Simulation summary

According to revPBE, ruthenium tetraboride [#58] (at 8 GPa) has an electronic DOS in a window of about ±0.2 eV centered on the Fermi energy of 0.244 states/eV per atom. According to PBEsol, Ba4O15PbSn5 [#123] has a CBM effective mass of 0.19 mₑ. According to PBEsol, tetragonal stannous fluoride (+1.5% [001] uniaxial strain) has an average volume per atom of 17.5 Å3/atom. Measurements on unstrained SnF2 (P212121) find a volume of 18.11 Å³/atom (diffraction). At the PBE level, Zr10Al3Sb3 [P-62m] (-1.2% biaxial strain in the (0001) plane) shows a lattice strain perpendicular to the (0001) planes of 0.578 %. According to PBE, BBi2Ga [#156] (+1.6% biaxial strain in (0001), no Poisson relaxation) has an avg. NN distance r_NN of 2.530 angstrom, a minimum first-shell coordination distance d_min of Ga of 2.712 angstrom and a d_max from Ga to its first coordination shell of 2.800 angstrom. At the PBE level, Al3Fe2Y [#191] shows a magnetic moment per atom of 0.48 μB per atom. At the PBEsol level, silver sulfide [#194] (remark: doubtful) shows an electronic DOS in a window of about ±0.2 eV centered on the Fermi energy of 0.121 states/eV per atom. According to PBE, MoN2Ti [#164] (lattice parameters set to ZrMoN2 values) has an average Fermi velocity of 3.193 10⁵ m/s.